Calculated properties

formula, symmetry, theory, electronic contribution to the dielectric constant from r2SCAN, experimental value
YTlS2, R-3m, r2SCAN, 6.50, -
Ga2MoN4, R-3, r2SCAN, 6.05, -
wurtzite-derived MoZn3N4, -, r2SCAN, 7.04, -
SnTi3O7, P21/m, r2SCAN, 6.27, -
GeN, Cmc21, r2SCAN, 5.89, -
zinc-blende gallium(III) antimonide, -, r2SCAN, 15.16, electronic permittivity 14.4 (optical dielectric constant)
CuCd2GaTe4, I-4, r2SCAN, 9.39, -
MgPb4SeS4, I4/m, r2SCAN, 11.40, -
lithium tetraiodozincate, Fd-3m, r2SCAN, 4.22, -
ordered Na1.5Li1.5As, Cmce, r2SCAN, 6.51, -
Ti2Ca3O7, Pnma, r2SCAN, 4.89, -
AlBeAsTe, R3m, r2SCAN, 7.62, -
C5A3 (C5A3), -, r2SCAN, 2.92, -
ordered Ga0.5Al0.5F3, R32, r2SCAN, 2.08, -
KTe2O6, R-3m, r2SCAN, 5.28, -
perovskite barium tin oxide, -, r2SCAN, 4.35, "electronic permittivity 4.3 (cubic perovskite, single crystal, 300 K, spectroscopic ellipsometry)"